AgIn (P-6m2) / PET-OMAD-S (machine-learned potential) / mean atomic volume: 19.9 A^3/atom
aluminum (Fm-3m) / PET-OMat-S (machine-learned potential) / mean atomic volume: 16.4 A^3/atom [measured: volume 16.41 Å³/atom (diffraction)]
KNaSe (F-43m) / PET-OMAD-S (machine-learned potential) / mean atomic volume: 31.7 A^3/atom [measured: KNaSe (Pnma): volume 28.00 Å³/atom (diffraction)]
InGaPSb (P3m1) / SevenNet-0 (machine-learned potential) / mean atomic volume: 28.1 A^3/atom
KScHf2O6 (Pmm2) / DFT-PBE (remark: doubtful) / mean atomic volume: 14.5 A^3/atom
Zn6Se2STe3 (P31m) / PET-MAD-S 1.6 (machine-learned potential) / mean atomic volume: 25.0 A^3/atom
barium metal (Im-3m) / DFT-PBE / mean atomic volume: 63.2 A^3/atom [measured: volume 62.50 Å³/atom (5 K, diffraction)]
Cd3HgSTe2Se (Cm) / Stillinger-Weber (force field) / mean atomic volume: 29.9 A^3/atom
ordered KI0.75Cl0.25 (Im-3m) / DFT-r2SCAN / mean atomic volume: 36.8 A^3/atom
cadmium orthosilicate (Fd-3m) / DFT-PBEsol / mean atomic volume: 11.8 A^3/atom
BaSrTiSnO6 (Pmmm) / DFT-r2SCAN / mean atomic volume: 13.1 A^3/atom
titania (Pnma) / SevenNet-l3i5 (machine-learned potential) / mean atomic volume: 17.1 A^3/atom [measured: TiO2 (P42/mnm): volume 10.40 Å³/atom (diffraction)]
Ga6AsP3N2 (P1) / PET-OMat-S (machine-learned potential) / mean atomic volume: 17.7 A^3/atom
ordered AlAs0.8Sb0.2 (R3m) / PET-OMAD-S (machine-learned potential) / mean atomic volume: 24.1 A^3/atom
In3P2Sb (Imm2) / PET-OMat-S (machine-learned potential) / mean atomic volume: 29.5 A^3/atom
NbTe4 (P4/mcc) / DFT-PBE / mean atomic volume: 30.4 A^3/atom [measured: volume 28.88 Å³/atom (diffraction)]
Zr3Si3N8 (Pm) / MACE-MPA-0 (machine-learned potential) / mean atomic volume: 13.9 A^3/atom
WMo2 (Cmmm) / PET-OMAD-S (machine-learned potential) / mean atomic volume: 15.5 A^3/atom
Cd3Zn2S3Se2 (R3m) / DFT-r2SCAN / mean atomic volume: 24.3 A^3/atom
ordered Ga0.5Al0.5As (P3m1) / SevenNet-l3i5 (machine-learned potential) / mean atomic volume: 23.7 A^3/atom
SnPbSTe (Cm) / PET-MAD-S 1.6 (machine-learned potential) / mean atomic volume: 30.1 A^3/atom
ordered Sn0.6Si0.1Ge0.3 (Pm) / DFT-PBEsol / mean atomic volume: 29.5 A^3/atom
Nb2RuWO8 (P-1) / DFT-PBE / mean atomic volume: 10.5 A^3/atom
TaInS2 (P-6m2) / PET-MAD-S 1.6 (machine-learned potential) / mean atomic volume: 20.9 A^3/atom
SrCa2Ga3Ge3H3 (R3) / DFT-PBEsol / mean atomic volume: 17.5 A^3/atom
MnFe2Co (Cmmm) / DFT-PBEsol / mean atomic volume: 10.9 A^3/atom
Ba3SrF4Cl4 (I4mm) / DFT-PBE / mean atomic volume: 23.1 A^3/atom
In2GaSe4 (P3m1) / optB88-vdW / mean atomic volume: 29.3 A^3/atom
ordered Sn0.25Si0.25Ge0.5 (I-42d) / DFT (LDA) / mean atomic volume: 23.6 A^3/atom
Cd5HgS3Te2Se (Pm) / revPBE+D3(BJ) / mean atomic volume: 28.5 A^3/atom
SnGeSi2O8 (Pm) / MACE-MPA-0 (machine-learned potential) / mean atomic volume: 9.5 A^3/atom
MgSn2O3 (Cmme) / PBE+D3(BJ) / mean atomic volume: 17.5 A^3/atom